Compound	Space group	Case	Theory	Result	experimental value
Sr2YTaO6	P21/c	-	HSE	calculated least direct gap 5.55 eV; calculated band gap with spin-orbit coupling 5.48 eV; density 6.40 g/cm³; energy above competing phases -36 meV/atom	optical gap = 4.7 eV (at room temperature, from the onset of optical absorption)
V<sub>3</sub>BO<sub>6</sub>	Pnma	-	r²SCAN+U	calculated band gap 0.64 eV	-
Ca2AuGa7	P4mm	-	r²SCAN	net moment 0.00 μB per atom	-
Sc<sub>4</sub>Co<sub>3</sub>Pt	Pmmm	-	r²SCAN	volume 16.2 Å³ per atom	-
FeNiSi	Pnma	-	r²SCAN	shear modulus 85 GPa; Young's modulus 219 GPa	-
ZrAsSe	Immm	neutral Se vacancy	r²SCAN with the RPA's correction	energy of a vacancy of Se with the RPA's correction 2.95 eV	-
CsCl-type CaCd	-	-	r²SCAN	energy of formation -0.37 eV per atom	-
Cr9Pt18C	I4/mmm	no spin	r²SCAN	density 17.27 g/cm³; cohesive energy 5.14 eV/atom; states at Fermi level 0.839 per eV per atom	-